Crystal; Space group; Case; measured; Theory; Least direct gap by G0W0 from HSE06 [eV]; Excess of the least direct gap over the band gap by G0W0 from HSE06 [eV]
B2 Co1 O6 Rh1; R3̄; start: HSE06; -; G₀W₀@HSE06; 3.57; 0.03
NaBaPtH5; Imm2; start: HSE06; -; G₀W₀@HSE06; 2.77; 0.06
beta-SnS; Cmcm; start: HSE06; SnS (orthorhombic puckered-layer (Pmcn), Pnma): smallest direct gap = 1.28 eV (300 K, polarized reflection/transmission); G₀W₀@HSE06; 1.25; 0.49
B2 C2 Sr1; I4/mcm; start: HSE06; -; G₀W₀@HSE06; 1.71; 0.64
K₂NiCl₆ (potassium nickel chloride); Fm3̄m; start: HSE06; -; G₀W₀@HSE06; 3.01; 0.03